{"compound": "Ni2PdCu", "space_group": "P4/mmm", "method": "DFT (r2SCAN)", "maximum local magnetic moment [μ_B]": 0.75, "magnetization [T]": 0.39, "magnitude of the spin polarisation of the Fermi-level density of states [%]": 60, "E(lowest non-FM order) − E(FM) [meV per magnetic atom]": 43}
{"compound": "lanthanum cobalt boride LaCo4B", "space_group": "P6/mmm, no. 191", "observed": "saturation moment per atom = 0.533 μB (CeCo4B type)", "method": "DFT (r2SCAN)", "maximum local magnetic moment [μ_B]": 1.93, "magnetization [T]": 0.64, "magnitude of the spin polarisation of the Fermi-level density of states [%]": 42}
{"compound": "Ti-Ir-Cu compound Ti6IrCu", "space_group": "C2/m, no. 12", "method": "DFT (r2SCAN)", "maximum local magnetic moment [μ_B]": 0.51, "magnetization [T]": 0.28, "magnitude of the spin polarisation of the Fermi-level density of states [%]": 2, "E(lowest non-FM order) − E(FM) [meV per magnetic atom]": 7}
{"compound": "monoclinic CuO", "space_group": "C2/c", "observed": "ordered moment = 0.68 μB (monoclinic tenorite, AF1 collinear AFM phase, for Cu, neutron diffraction)", "method": "r2SCAN+U", "maximum local magnetic moment [μ_B]": 0.64, "magnetization [T]": 0.00}
{"compound": "SrCa3Ti3VN8", "space_group": "Pmm2, no. 25", "method": "DFT (r2SCAN)", "maximum local magnetic moment [μ_B]": 0.58, "magnetization [T]": 0.00, "magnitude of the spin polarisation of the Fermi-level density of states [%]": 0.00}
{"compound": "strontium ruthenium oxide SrRuO5", "space_group": "P21/c, no. 14", "method": "DFT (r2SCAN)", "remark": "the magnetic order is undecided", "maximum local magnetic moment [μ_B]": 0.76, "magnetization [T]": 0.11, "E(lowest non-FM order) − E(FM) [meV per magnetic atom]": -1}
{"compound": "Ba3ZrMo2O9", "space_group": "C2", "method": "r2SCAN+U", "maximum local magnetic moment [μ_B]": 1.06, "magnetization [T]": 0.00, "E(lowest non-FM order) − E(FM) [meV per magnetic atom]": -69}
{"compound": "titanium ruthenium boride TiRu3B2", "space_group": "P-62m, no. 189", "method": "DFT (r2SCAN)", "remark": "the magnetic order is undecided", "maximum local magnetic moment [μ_B]": 0.36, "magnetization [T]": 0.04, "magnitude of the spin polarisation of the Fermi-level density of states [%]": 3, "E(lowest non-FM order) − E(FM) [meV per magnetic atom]": -4}